GdCu5 (space group P6/mmm) was studied in GGA-PBEsol, where its mass density equals 9.130 g/cm³, its avg. NN distance rNN equals 2.538 Å, its unit-cell edge length a equals 4.982 Å, its length of lattice vector c equals 4.018 Å and its mean Gd-site bond distance (CN = 18) equals 3.092 Å. As measured, GdCu5 (P6/mmm) has a = 5.01, c = 4.12 Å (diffraction). Within r²SCAN, Cd3Zn5S8 (space group P3m1, No. 156) (under uniaxial strain of +1% in the [1-100] direction) is found to have a V/N of 22 Å^3/atom. Within MACE-MPA-0 (machine-learned potential), PdSe2 (space group Pa-3) is found to have an arithmetic mean of the Voigt and Reuss shear moduli of 24.99 GPa, a Young's modulus E in the Hill approximation of 66.87 GPa, a stiffness matrix element C11 of 100.7 GPa, a stiffness matrix element C12 of 52.70 GPa, a stiffness matrix element C44 of 25.67 GPa and an isotropic Poisson ratio (VRH) of 0.338. ZrRuSi (space group P-62m, No. 189) (-2% isotropic strain within the (0001) plane) was studied in GGA-PBE, where its V/N equals 16 Å^3/atom. In experiments on unstrained ZrRuSi (P-62m), the volume is 15.78 Å³/atom (diffraction). Within GGA-PBEsol, ZrN (space group Fm-3m, No. 225) (lattice fixed to that of TiN) (remark: without LO-TO splitting) is found to have an ω_max(Γ) of 742 cm-1. Within rSCAN, Zr2Se3Te (space group P-3m1) (remark: doubtful: it includes the strain energy of another functional's geometry) is found to have a formation energy from the elements of -1.4 eV atom⁻¹. Within GGA-PBE, MgZnSSe (space group P3m1, No. 156) is found to have a formation energy from the elements of -1.1 eV atom⁻¹. Within SevenNet-l3i5+D3(BJ) (machine-learned potential), In2PAs (space group P-4m2, No. 115) (under uniaxial strain of -2% in the [001] direction) is found to have a lowest zone-center optical phonon frequency (negative if imaginary) of 54.49 cm-1.